## lanthanum aluminum tungsten oxide LaAlWO6 (P312), (11-20) slab, 5.1 Å slab
HISS+SOC results
electron affinity: 3.81 eV

## Mg4YAu5 intermetallic (P4/mmm), Ga-for-Au substitution (site 1 of 3), 1-in-20 replacement
DFT-PBEsol results
electronic DOS in a window of about ±0.4 eV centered on the Fermi energy: 0.380 states/eV per atom

## plutonium palladium silicide PuPd2Si2 (I4/mmm)
DFT (r2SCAN) results
remark: not the ground state
formation energy per atom: -0.85 eV atom⁻¹

## Nb2NiAs (P21/m), (010) surface, 3.6 Å film
DFT (r2SCAN) results
calculated E_g: 0.00 eV

## Pt2NiIn4 intermetallic (R-3m)
DFT (LDA) results
remark: doubtful: it includes the strain energy of another functional's geometry
formation energy per atom: -0.24 eV atom⁻¹

## SrMg2Rh intermetallic (Cmcm)
SOGGA results
formation energy per atom: -0.23 eV atom⁻¹

## Cs3K2NaP3H3 (R3)
PET-MAD-S 1.6+D3(BJ) (machine-learned potential) results
bulk modulus: 14 GPa

## S2Sb, Bi-for-S substitution (next to 1 Sb) in a sheet, 1-in-20 replacement
r2SCAN+D4 results
total magnetization of the cell: 1 μ_B
max. atomic spin moment m_s: 0.246 μ_B

## TaNb4CN4 (I4mm), (110) surface, 8.8 Å film
HSEsol results
remark: doubtful: it includes the strain energy of another functional's geometry
E_surf: 1.65 J/m²

## scandium aluminum nitride ScAl5N6 (P31m), (10-10) slab, 4.8 Å slab
DFT (r2SCAN) results
electron affinity: 3.14 eV

## Ir5Pt (P4/mmm), (101) surface, 10.6 Å film
hybrid DFT (HSE06) results
electronic DOS in a window of about ±0.2 eV centered on the Fermi energy: 0.781 states/eV per atom

## zirconium tin selenide ZrSn3Se8 (P2/m)
HSE06+D3 results
cell volume per atom: 26.8 Å3/atom

## Mn2Fe2Co intermetallic (Cm)
MEAM (force field) results
cell volume per atom: 11.9 Å3/atom

## CrB-type BNb
DFT-PBEsol results
electronic DOS in a window of about ±0.2 eV centered on the Fermi energy: 0.246 states/eV per atom
Fermi velocity averaged over the Fermi surface: 5.668 10⁵ m/s

## NaAuSe2 (P21/c)
hybrid DFT (HSE06) results
cell volume per atom: 24.8 Å3/atom
experimental value: volume = 23.74 Å³/atom (diffraction)

## FSeY (P4/nmm)
DFT (r2SCAN) results
cell length a: 3.874 Å
cell length c: 7.079 Å

## tantalum vanadium nitride TaV2N (C2/m), (0 0 1) slab, 11.3 Å slab
DFT-PBEsol results
remark: doubtful
max. atomic spin moment m_s: 0.879 μ_B

## SrPdNiAl5 (Imm2)
PET-OMat-S (machine-learned potential) results
remark: without LO-TO splitting
highest Γ-point phonon frequency: 412 1/cm

## BaSrCaLaTe4 (P2/m)
DFT-PBEsol results
polycrystalline longitudinal sound velocity: 3.636 km s⁻¹
shear sound speed (polycrystalline): 2.047 km s⁻¹
θ_D from the mean sound velocity: 207.5 K

## rubidium niobium chloride Rb2NbCl6 (Fm-3m), (1 1 1) slab, 11.5 Å slab
DFT (r2SCAN) results
electronic DOS in a window of about ±0.2 eV centered on the Fermi energy: 1.273 states/eV per atom

## Ca2Ti3O8 (C2/m), (110) surface, 10.4 Å film
HISS results
calculated E_g: 5.42 eV

## ordered Hf0.75Ti0.25S1.25Se0.75 (Cm)
rVV10 results
formation energy per atom: -1.47 eV atom⁻¹

## Co2Al3 intermetallic (P-3m1)
PBEsol+DMFT results
largest local d moment surviving at long times in the paramagnet: 0.171 μ_B
instantaneous d-shell moment (maximum over sites): 1.332 μ_B
mass enhancement factor: 1.335

## WPd12 intermetallic (Im-3), (0 0 1) slab, 11.0 Å slab
vdW-DF3-opt2 results
electronic DOS in a window of about ±0.2 eV centered on the Fermi energy: 1.125 states/eV per atom

## InGa2AlO6 (R-3)
DFT-PBEsol results
cell volume per atom: 10.5 Å3/atom

## CoPdZn6 (P4/mmm)
MS-PBEl results
electronic DOS in a window of about ±0.4 eV centered on the Fermi energy: 0.468 states/eV per atom

## Al4As3Ga2Sb3 (Pm), neutral As monovacancy (site 2 of 3), 24-atom simulation cell
hybrid DFT (HSE06) results
remark: doubtful
total magnetization of the cell: 0.000 μ_B
max. atomic spin moment m_s: 0.000 μ_B

## ordered Mg0.5Zn1.5SiO4 (C2), neutral Si monovacancy, 28-atom simulation cell
DFT-PBEsol results
calculated width of the largest electronic gap close to E_F: 2.215 eV
calculated occupied-unoccupied gap: 0.126 eV

## ordered Cs2N3Br0.5Cl0.5 (Cmmm)
PET-MAD-S 1.6 (machine-learned potential) results
shear sound speed (polycrystalline): 1.566 km s⁻¹
θ_D from the mean sound velocity: 173.0 K

## aluminum oxide Al2O3 (P63/mmc), neutral Al monovacancy (6-fold site), 40-atom simulation cell
DFT-PBEsol results
total magnetization of the cell: 2.973 μ_B
max. atomic spin moment m_s: 0.396 μ_B

## lanthanum iridium germanide LaIr4Ge6 (I-42m), (0 0 1) slab, 8.9 Å slab
hybrid DFT (HSE06) results
work function Φ: 4.73 eV

## Al3Au2Hf2RhZr (Amm2)
HSE12s results
electronic DOS in a window of about ±0.4 eV centered on the Fermi energy: 0.403 states/eV per atom